[DFT-HSE06] C₇H₇N₅O₂S (space group No. 2): computed bandgap energy = 4.8 eV
[DFT-HSE06] Cs3YAc2O6 (space group C2/m): computed bandgap energy = 3.8 eV
[DFT-r2SCAN] Pd-Cu-Al compound Pd₄Cu₂Al (space group No. 1): computed bandgap energy = 0.0 eV
[DFT-HSE06] C₁₄H₁₈N₃OP (space group No. 36): computed bandgap energy = 4.3 eV
[DFT-HSE06] titanium oxyfluoride (TiOF₂) (space group No. 123): computed bandgap energy = 3.8 eV [expt.: TiOF2 (cubic, Pm-3m): band gap = 2.97 eV (powder, UV-Vis diffuse reflectance)]
[DFT-HSE06] LaZnSnH (lanthanum zinc tin hydride) (space group No. 129): computed bandgap energy = 0.0 eV
[r2SCAN+U] T′-Sm2CuO4 (space group I4/mmm) (remark: 4f levels left out): computed bandgap energy = 0.9 eV [expt.: optical gap = 1.2 eV]
[DFT-HSE06] beta-RbCuC₂: computed bandgap energy = 3.0 eV